Computed values

* chalcostibite CuSbS<sub>2</sub> (No. 62): HSE06 theoretical smallest direct gap 1.605 eV [lab value: smallest direct gap = 1.41 eV (orthorhombic chalcostibite, powder, UV-VIS-NIR diffuse reflectance)]